rock-salt AgF (space group Fm-3m); LDA (remark: without LO-TO splitting); highest phonon wavenumber at q = 0 (without LO–TO splitting): 214 cm⁻¹ [expt.: zone-centre TO phonon = 176 cm⁻¹ (low temperature)]
Cd<sub>8</sub>S<sub>3</sub>Se<sub>5</sub> (space group R3m, no. 160); SevenNet-l3i5 (machine-learned potential); V/N: 28.5 Å³/atom
WPtSe<sub>4</sub> (space group P2/m, no. 10); GGA-PBE (remark: doubtful: it includes the strain energy of another functional's geometry); ΔE<sub>f</sub>: -0.20 eV atom⁻¹
NiAuGe2 (space group Pmn21); GGA-PBEsol; density of states within about 0.2 eV of the Fermi energy: 0.492 states/eV per atom
cubic perovskite TiBaO<sub>3</sub>, uniaxial ε_[111] = +2%, ε<sub>⊥</sub> = 0; GGA-PBE; mean nearest-neighbour distance: 2.194 Å; minimum distance from O to its nearest neighbors: 2.030 Å; longest O–neighbour distance in the first coordination sphere: 2.030 Å
InLaS<sub>3</sub> (space group P3m1, no. 156); GGA-PBE; calculated smallest valence-to-conduction band gap at the same k-point: 1.445 eV
Al<sub>2</sub>YP (space group P6<sub>2</sub>22, no. 180); PET-OMat-S (machine-learned potential); V/N: 20.5 Å³/atom
MoHfCN (space group P3m1, no. 156); PET-OMAD-S (machine-learned potential); Hill shear modulus: 150.2 GPa; Hill-averaged Young's modulus: 384.4 GPa; elastic stiffness coefficient c<sub>11</sub>: 502.6 GPa; elastic stiffness coefficient c<sub>12</sub>: 192.7 GPa; elastic stiffness coefficient c<sub>13</sub>: 168.1 GPa; elastic stiffness coefficient c<sub>33</sub>: 549.0 GPa
CuAlF4 (space group Cmmm), at 0.5 GPa; PBE+D3(BJ); wavenumber of the lowest-lying optical phonon at the Brillouin zone centre (negative if imaginary): -37.51 cm⁻¹
Mo<sub>3</sub>WTa<sub>3</sub> (space group R3m, no. 160), -1.5% biaxial strain parallel to (0001); GGA-PBEsol; V/N: 16.0 Å³/atom
NiPtFe (space group P3m1, no. 156); LDA; calculated energy gap: 0.00 eV
Bi<sub>2</sub>O<sub>2</sub>Te (space group I4/mmm, no. 139), keeping the Bi<sub>2</sub>O<sub>2</sub>Se lattice; GGA-PBE; incompressibility: 102 GPa
Ti<sub>2</sub>ZrBa<sub>3</sub>O<sub>9</sub> (space group P4/mmm, no. 123), shear strain of +4.5% between the [100] and [001] directions; HSE; calculated smallest valence-to-conduction band gap at the same k-point: 3.241 eV
CuNaH<sub>2</sub>O<sub>2</sub> (space group Pccm, no. 49); PBE+D3(BJ) (remark: doubtful: it relaxed to a cell whose proportions differ from the given one's by over 8%); ΔE<sub>f</sub>: -0.90 eV atom⁻¹
SnSiO4 (space group Cmmm), on the lattice of TiSiO4; BLYP (remark: without LO-TO splitting); highest phonon wavenumber at q = 0 (without LO–TO splitting): 891 cm⁻¹
BaMgTe2O7 (space group Ama2), -3% uniaxial strain along [100]; GGA-PBEsol (remark: doubtful); hole effective mass (harmonic mean over directions): 1.442 m₀
Al<sub>6</sub>Nb<sub>3</sub>Hf<sub>3</sub>C<sub>10</sub> (space group P-3m1, no. 164); GGA-PBEsol; density of states within about 0.4 eV of the Fermi energy: 0.198 states/eV per atom
As<sub>2</sub>S<sub>2</sub>Te (space group I4<sub>1</sub>md, no. 109); GGA-PBEsol; calculated energy gap: 0.00 eV
Nb<sub>2</sub>N (space group P-3m1, no. 164); GGA-PBEsol; density of states within about 0.2 eV of the Fermi energy: 0.372 states/eV per atom; average Fermi velocity: 6.303 10⁵ m/s
NbTaO<sub>4</sub> (space group P2<sub>1</sub>/c, no. 14); GGA-PBE; density of states within about 0.4 eV of the Fermi energy: 0.427 states/eV per atom
PdPtSi<sub>2</sub> (space group Pmn2<sub>1</sub>, no. 31), -1.6% biaxial strain parallel to (001); LDA; longest Pt–neighbour distance in the first coordination sphere: 2.887 Å; strain component in the direction normal to (001): 1.669 %
ZnCdSn2O4 (space group Amm2); MACE-MPA-0 (machine-learned potential); ΔE<sub>f</sub>: -1.20 eV atom⁻¹
Ti<sub>2</sub>LaNaO<sub>6</sub> (space group Fm-3m, no. 225), at a pressure of 1.5 GPa; GGA-PBEsol; V/N: 11.4 Å³/atom
γ-TiCu (space group P4/nmm); MACE-MPA-0 (machine-learned potential); V/N: 14.4 Å³/atom [expt.: volume = 14.22 Å³/atom (diffraction)]
B2 ZrCu; LDA; density of states within about 0.2 eV of the Fermi energy: 1.339 states/eV per atom; average Fermi velocity: 3.109 10⁵ m/s
Nb<sub>2</sub>TaHfSi<sub>4</sub> (space group Pmmm, no. 47), at a pressure of 20 GPa; GGA-PBE; V/N: 14.6 Å³/atom
GaInAs<sub>2</sub> (space group P3m1, no. 156), -0.8% biaxial strain parallel to (0001); MACE-MPA-0 (machine-learned potential); wavenumber of the lowest-lying optical phonon at the Brillouin zone centre (negative if imaginary): 37.94 cm⁻¹
β-GaS (space group P63/mmc); HSE06@PBE; calculated smallest valence-to-conduction band gap at the same k-point: 2.533 eV [expt.: smallest direct gap = 2.8 eV (298 K, approximate one-photon absorption edge)]
FeCu3 (space group P4/mmm); PET-OMat-S (machine-learned potential) (remark: doubtful); incompressibility: 131 GPa
Nb<sub>2</sub>Pd<sub>3</sub>Se<sub>8</sub> (space group Pbam, no. 55), uniaxial strain ε = -3.6% along [100]; GGA-PBEsol; electron effective mass m*: 0.50 m₀
epsilon-TaN (space group P-62m, no. 189); MACE-MPA-0 (machine-learned potential); ΔE<sub>f</sub>: -1.04 eV atom⁻¹ [expt.: TaN (phase not stated): formation enthalpy = -58.2 kcal/mol (298 K)]
VNbTi<sub>2</sub>N<sub>4</sub> (space group R3m, no. 160); GFN1-xTB (tight binding); wavenumber of the lowest-lying optical phonon at the Brillouin zone centre (negative if imaginary): 102.7 cm⁻¹